Calculated properties

Formula & Symmetry & System & Theory & Remark & Result & experiment \\
\hline
SrMgPt$_2$Sn(100) surface & I-4m2 & 4.3 Å film & r2SCAN & - & work function 3.11 eV & - \\
Zr4NiCu & I422 & Nb substituting for Zr, 1 in 16 & PBEsol & - & substitution energy 0.39 eV & - \\
Ta$_3$Sn & P4/mmm & As at the Sn position, 1 in 8 & r2SCAN & - & density of states within about 0.4 eV of the Fermi energy 0.649 states/eV per atom & - \\
MgY3Ir2 & P4/mmm & - & LDA & - & density of states within about 0.2 eV of the Fermi energy 0.586 states/eV per atom & - \\
Ta$_3$TiVC$_5$(110) surface & I4mm & 6.6 Å film & PBEsol & - & density of states within about 0.2 eV of the Fermi energy 0.388 states/eV per atom & - \\
Y$_2$CoAl(110) surface & P4/mmm & 9.6 Å film & HSE06 & doubtful & work function 3.60 eV & - \\
Mg5Cu4Zn & P4/mmm & (101) surface, 9.2 Å film & PBEsol & - & calculated band gap E$_g$ 0.00 eV & - \\
PtNi$_3$GeSi$_3$ & R3 & - & PBEsol & - & density of states within about 0.4 eV of the Fermi energy 0.402 states/eV per atom & - \\
ZnHfN$_2$ & P3m1 & - & HSE12 & - & calculated band gap E$_g$ 3.74 eV & - \\
YSc$_2$Pd$_3$(101) surface & P4/mmm & 9.4 Å film & optB88-vdW & - & work function 3.58 eV & - \\
Zr2In & P63/mmc & (11-20) surface, 10.0 Å film & r2SCAN & - & calculated band gap E$_g$ 0.00 eV & - \\
Cu$_2$ZnSiS$_2$Te$_2$ & Fmm2 & Se at the S position, 1 in 8 & PBEsol & - & substitution energy 0.28 eV & - \\
MgVN$_2$(10-10) surface & R-3m & 5.0 Å film & PBEsol & - & work function 3.79 eV & - \\
CaGeO3 & C2/c & (001) surface, 8.0 Å film & r2SCAN & - & calculated smallest valence-to-conduction band gap at the same k-point 2.652 eV & - \\
MnCo2Al3 & P4/mmm & - & PET-OMat-S (machine-learned potential) & - & compression modulus 158 GPa & - \\
MgAg$_5$Ga$_6$ & C2/m & - & HSE06 & - & density of states within about 0.4 eV of the Fermi energy 0.278 states/eV per atom & - \\
Ti7C2N5 & R-3m & O substituting for N (site 2 of 3), 20% O & PBEsol+U & - & density of states within about 0.4 eV of the Fermi energy 0.418 states/eV per atom & - \\
Ti3TaW4 & Cmm2 & (100) surface, 7.9 Å film & HISS & - & work function 3.78 eV & - \\
FrCdI3 & C2/m & - & HISS+SOC & - & calculated band gap E$_g$ 3.88 eV & - \\
CaY$_3$Pt$_8$ & P3m1 & Ir at the Pt position (site 2 of 4), 1 in 24 & OFR2 & doubtful: it includes the strain energy of another functional's geometry & substitution energy 0.62 eV & - \\
Ba$_3$Au$_2$Ge$_4$(110) surface & C2/m & 8.3 Å film & optB88-vdW & - & work function 3.25 eV & - \\
Zr$_4$CoRu$_3$Si$_4$ & P-1 & - & PBEsol & doubtful: it relaxed to a cell whose proportions differ from the given one's by over 8% & formation energy -0.90 eV per atom & - \\
lithium triniobate (LiNb$_3$O$_8$) & P2$_1$/m & Zn at the Li position, 1 in 4 & HSE06 & - & calculated widest DOS gap near the Fermi level E$_F$ 3.920 eV; calculated energy of the lowest unoccupied state relative to the highest occupied state 0.000 eV & undoped LiNb3O8 (P21/c): band gap 3.76 eV (powder, diffuse reflectance) \\
Sr2CuGaO3S & P4/nmm & (100) surface, 7.7 Å film & r2SCAN & - & nearest-neighbor distance averaged over all atoms 2.129 Å; film thickness measured between the outermost atomic centers 6.438 Å; minimum atomic pair distance r$_{min}$ 1.821 Å & - \\
ordered Hf$_{2.5}$Ti$_{0.5}$CN$_2$ & P-3m1 & - & r2SCAN+SOC & - & density of states within about 0.4 eV of the Fermi energy 0.252 states/eV per atom & - \\
LaAuCuGa$_2$(110) surface & P4/nmm & 6.5 Å film & SOGGA & - & density of states within about 0.2 eV of the Fermi energy 0.868 states/eV per atom & - \\
Y2NiZn & Fm-3m & - & PBEsol & - & formation energy -0.34 eV per atom & - \\
H$_2$Cd$_2$O$_3$ & - & neutral H-site vacancy in a sheet, 28-atom cell & HISS & - & calculated energy of the lowest unoccupied state relative to the highest occupied state 2.067 eV; total magnetic moment per cell 1 μ_B; max. atomic spin moment m$_s$ 0.830 μ_B & - \\
CaMg$_5$Ag$_2$(100) surface & Immm & 5.4 Å film & HSE06 & doubtful: it includes the strain energy of another functional's geometry & E$_{surf}$ 0.72 J/m² & - \\
β-cobalt(II) pyrophosphate & - & - & PBEsol+SOC & - & total magnetic moment per atom 0.54 μB/atom & - \\
ordered Mg$_{0.5}$Zn$_{1.5}$MnSe$_3$ & P-62m & - & PBEsol & doubtful: the cell and its end members may not have kept one structure & mixing energy relative to MgMn$_5$Se$_6$ and MgZn$_5$Se$_6$ in the P-62m structure 4.709 meV per atom & - \\
ordered Hg$_{0.5}$Zn$_{0.5}$Se & I-42d & - & PBEsol & - & formation energy -0.43 eV per atom & - \\